Within r2SCAN+rVV10, wurtzite indium arsenide (space group No. 186) is found to have a volume of 28 Å³ per atom. Experiment gives InAs (F-43m) a volume of 27.79 Å³/atom (diffraction).
Fe substituting for Si (site 5 of 5) in CaSi2O5 (space group P-1) (1 in 8) was studied in DD-RSH-CAM (remark: doubtful), where its computed widest gap near the Fermi level equals 4.220 eV.
A neutral Pt-on-Zr antisite in MgZr2Pt2 (space group P4/mbm) (30-atom cell, from the pure elements) was studied in PBEsol, where its formation energy equals 1.3 eV.
Within HSE06, Lu3YS3O4 (space group No. 38) (remark: doubtful: it includes the strain energy of another functional's geometry) is found to have an energy of mixing from Y4S3O4 and Lu4S3O4 in the Amm2 structure of 4.303 meV/atom.